Calculated properties

## hexagonal magnesium boron nitride, (0001) plane strained biaxially by -0.75%
r²SCAN+rVV10 results
computed minimum vertical band gap: 1.858 eV

## bismuth tantalate [I4$_{1}$/amd]
MS1 results
computed minimum vertical band gap: 3.614 eV
measured: BiTaO4 (P-1): band gap = 2.77 eV (powder, UV-visible diffuse reflectance)

## CdZn$_{3}$S$_{4}$ [Amm2]
hybrid DFT (HSE06) results
computed minimum vertical band gap: 2.830 eV
measured: Cd0.25Zn0.75S (alloy, P63mc): band gap = 3.2 eV (film, optical absorption)

## Ca$_{2}$Sn$_{3}$O$_{8}$ [C2/m], [010] axis strained uniaxially by +1%
TASK results
computed minimum vertical band gap: 4.644 eV